Simulation summary

Bi2ReO6 in #139 was studied in r²SCAN, where its volume equals 13.1 Å³/atom.
Within r²SCAN, Y2B2O in #166 is found to have a volume of 12.8 Å³/atom.
Within r²SCAN, Sc5Co2Bi in #123 is found to have a volume of 20.0 Å³/atom.
Within r²SCAN, Ba2PbTiO6 in #225 is found to have a volume of 14.1 Å³/atom.
Cu2Mg9S10 in #164 was studied in GGA-PBEsol, where its volume equals 17.0 Å³/atom.
Within r²SCAN, HfTa3N6 in #11 is found to have a volume of 10.9 Å³/atom.
Within r2SCAN+rVV10, Ba3ThN2Br in #160 is found to have a volume of 28.6 Å³/atom.
Ca4Ag4Bi2O9 in #147 (spin-unpolarized) was studied in r²SCAN, where its volume equals 15.0 Å³/atom.
Within r²SCAN, Ca2Bi2O7 in #227 is found to have a volume of 14.2 Å³/atom.
PrNi4Ga in #65 was studied in r²SCAN, where its volume equals 14.4 Å³/atom.
Within r²SCAN, Ta3Mo2B2 in Cmmm is found to have a volume of 13.5 Å³/atom.
Within r²SCAN, Ti4Cu2O in #227 is found to have a volume of 13.2 Å³/atom. Experimentally, Ti4Cu2O (Fd-3m) has a volume of 13.35 Å³/atom (diffraction).
Ti9C4 in P31m was studied in r²SCAN, where its volume equals 13.5 Å³/atom.
Within r²SCAN, Ta3MoNi2B4 in #25 is found to have a volume of 10.8 Å³/atom.
Zr3Te in #82 was studied in r²SCAN, where its volume equals 23.0 Å³/atom.
Th8O in #225 was studied in r²SCAN, where its volume equals 29.4 Å³/atom.
YCo2B2 in I4/mmm was studied in r²SCAN, where its volume equals 11.8 Å³/atom. In experiments on it, the volume is 11.84 Å³/atom (diffraction).
Within r²SCAN, Ti6ZnAl in #225 is found to have a volume of 16.4 Å³/atom.
Hf4Os3Zn in #166 was studied in r²SCAN, where its volume equals 17.3 Å³/atom.
Ho3Pt2Al4 in #174 was studied in r²SCAN, where its volume equals 19.8 Å³/atom.
Within r²SCAN, Zn4BeSi2O8(O2) in #20 is found to have a volume of 11.5 Å³/atom.
Within r2SCAN+rVV10, NaCl-type mercury(II) oxide is found to have a volume of 14.1 Å³/atom. In the lab, HgO (Imm2) shows a volume of 16.13 Å³/atom (diffraction).
Nb2CoIr2 in #65 was studied in r²SCAN, where its volume equals 14.8 Å³/atom.
Within r²SCAN, Ta5CoSi2 in #140 is found to have a volume of 15.8 Å³/atom.